Computed values

* cubic Cu2O (cuprous oxide) (Pn-3m, #224), biaxially strained by -0.75% in the (001) plane: PBE theoretical smallest valence-to-conduction band gap at the same k-point 0.566 eV [expt.: unstrained Cu2O (cuprite, Pn-3m): band gap = 2.0 eV]
* tetragonal ZrO2 (zirconia) (I41/amd, #141), lattice parameters set to TiO2 values: SCAN theoretical smallest valence-to-conduction band gap at the same k-point 4.602 eV [expt.: unstrained ZrO2 (monoclinic, P21/c): smallest direct gap = 5.3 eV (electron energy loss spectroscopy)]
* orthorhombic ordered Hf0.5Ti0.5O2 (Cmmm, #65): GW (G0W0@PBE) theoretical smallest valence-to-conduction band gap at the same k-point 3.741 eV
* monoclinic ScTaO4 (scandium tantalate) (P21/c, #14), biaxially strained by -1.2% in the (001) plane: LAK theoretical smallest valence-to-conduction band gap at the same k-point 4.447 eV
* Ru4Ge3C (R3), +1% uniaxial strain along [0001]: HSE06@PBE (remark: doubtful: the step to a band edge, which was taken from another method's bands, may not hold here) theoretical smallest valence-to-conduction band gap at the same k-point 0.564 eV
* orthorhombic ordered Sn0.75Si0.25O2 (Immm, #71), biaxially strained by +1.5% in the (001) plane: HSE06@PBE theoretical smallest valence-to-conduction band gap at the same k-point 2.972 eV
* ZrS2 (P21/c), +1.5% uniaxial strain along [001], other dimensions held: HSE06@PBE theoretical smallest valence-to-conduction band gap at the same k-point 1.895 eV
* cubic TlCl (thallium chloride) (Fm-3m, #225), [110]–[001] shear strain: +0.75%: GLLB-SC theoretical smallest valence-to-conduction band gap at the same k-point 4.630 eV [expt.: unstrained TlCl (CsCl structure, Pm-3m): smallest direct gap = 3.41 eV (4.2 K, X6+ to X6-)]
* hexagonal potassium zinc antimonide KZnSb (P63mc, #186): HSE06@PBE theoretical smallest valence-to-conduction band gap at the same k-point 1.019 eV
* TiO2 (P6222), -1% biaxial strain in the (10-10) plane: B3LYP theoretical smallest valence-to-conduction band gap at the same k-point 5.254 eV [expt.: unstrained TiO2 (anatase, I41/amd): smallest direct gap = 3.5 eV]
* monoclinic ordered Sn0.5Si0.5O2 (C2, #5), +2.4% (010) biaxial strain, out-of-plane dimension fixed: PBE+D3(BJ) theoretical smallest valence-to-conduction band gap at the same k-point 2.199 eV
* trigonal magnesium cadmium zinc oxide Mg2CdZnO4 (P3m1, #156), [1-100]–[0001] shear strain: +2.25%: PBE0@PBE theoretical smallest valence-to-conduction band gap at the same k-point 3.139 eV